Computed values

Q: What does CHGNet 0.3.0 (machine-learned potential) give for the calcium iron fluoride CaFeF6 in R-3?
A: The V/N is 16 Å3/atom.

Q: What does WC give for ordered Sc0.5Al0.5N in P-4m2 (-1% biaxial strain parallel to (001))?
A: The V/N is 12 Å3/atom.

Q: What does r2SCAN+rVV10 give for Cd8Al intermetallic in I4/mmm?
A: The V/N is 21 Å3/atom.

Task: estimate the r2SCAN meta-GGA result for Al2InNAs2 in Immm (remark: doubtful: it relaxed to a cell whose proportions differ from the given one's by over 8%).
Answer: V/N 16 Å3/atom

Task: estimate the DFT-LDA result for Ag3VSSe3 in R3m.
Answer: V/N 26 Å3/atom

Q: What does BLYP give for Li6YLuBi4 intermetallic in C2/m?
A: The V/N is 24 Å3/atom.

Task: estimate the GGA-PBEsol result for Ag2LuBiTe4 in P2/m.
Answer: V/N 28 Å3/atom

Task: estimate the PET-OMAD-S (machine-learned potential) result for the indium gallium phosphide In4Ga3P7 in R3m.
Answer: V/N 23 Å3/atom

Q: What does r2SCAN meta-GGA give for the cesium gold bromide Cs4AuBr3 in Cmmm?
A: The V/N is 49 Å3/atom.

Task: estimate the r2SCAN meta-GGA result for the strontium cadmium germanide SrCd2Ge2 in I4/mmm.
Answer: V/N 24 Å3/atom
Experiment gives it a volume of 24.18 Å³/atom (diffraction).

Q: What does HSE06 hybrid DFT give for the tantalum gallium germanide Ta2GaGe in R3m?
A: The V/N is 17 Å3/atom.

Q: What does GGA-PBEsol give for Cu5Al3 intermetallic in Cmmm?
A: The V/N is 12 Å3/atom.

Task: estimate the PET-MAD-S 1.6+D3(BJ) (machine-learned potential) result for the potassium silver platinum fluoride KAgPtF6 in P312.
Answer: V/N 17 Å3/atom

Task: estimate the GGA-PBEsol result for AgCuSi in P-6m2.
Answer: V/N 14 Å3/atom

Task: estimate the GGA-PBEsol result for AlPS2Se2 in C2.
Answer: V/N 24 Å3/atom

Task: estimate the PET-MAD-S 1.6 (machine-learned potential) result for the strontium magnesium zinc fluoride SrMgZn2F8 in Cmmm (+2.4% biaxial strain parallel to (001)).
Answer: V/N 13 Å3/atom

Q: What does HSE06 hybrid DFT give for Ga3CuAs2Se2 in P-4m2 (under 4.5 GPa)?
A: The V/N is 21 Å3/atom.

Task: estimate the PET-MAD-S 1.6 (machine-learned potential) result for Ag4Zn2InGa in Cmmm.
Answer: V/N 17 Å3/atom

Task: estimate the HSEsol result for ZnNb4SiC2 in P-6m2.
Answer: V/N 14 Å3/atom

Q: What does HSE06 hybrid DFT give for SnHgAg2S3Se in Cm?
A: The V/N is 26 Å3/atom.

Task: estimate the PET-MAD-S 1.6 (machine-learned potential) result for Ra2AsI in R-3m (-2% uniaxial strain along [11-20]).
Answer: V/N 47 Å3/atom

Q: What does GGA-PBEsol give for Co2LaSiGe in I4mm?
A: The V/N is 16 Å3/atom.

Q: What does PET-MAD-S 1.6 (machine-learned potential) give for the yttrium niobium selenide YNbSe4 in C2/c?
A: The V/N is 25 Å3/atom.

Q: What does PET-OMat-S+D3(BJ) (machine-learned potential) give for HgS in C2?
A: The V/N is 24 Å3/atom.
Experiment gives HgS (F-43m) a volume of 25.05 Å³/atom (diffraction).